Computed values

- AgFeO(SeO3) (space group P2_12_12_1): r2SCAN+U+rVV10 formation energy per atom -1.00 eV/atom
- W7Si3 (space group P4/nmm): r2SCAN meta-GGA formation energy per atom -0.14 eV/atom
- δ-TiH2: r2SCAN meta-GGA formation energy per atom -0.54 eV/atom [lab value: formation enthalpy -144.4 kJ/mol (powder, experimental value quoted from a compilation)]
- Ba6Ni5O15 (space group R32): r2SCAN+U formation energy per atom -1.98 eV/atom
- Mn4ZnGa3 (space group C2): r2SCAN meta-GGA formation energy per atom -0.05 eV/atom
- Pt3Ga5 (space group P63/mmc): r2SCAN meta-GGA formation energy per atom -0.45 eV/atom
- Mn2Nb8O7 (space group I4/mmm): r2SCAN meta-GGA formation energy per atom -1.80 eV/atom
- CrSeI (space group P-3m1): r2SCAN+rVV10 formation energy per atom -0.69 eV/atom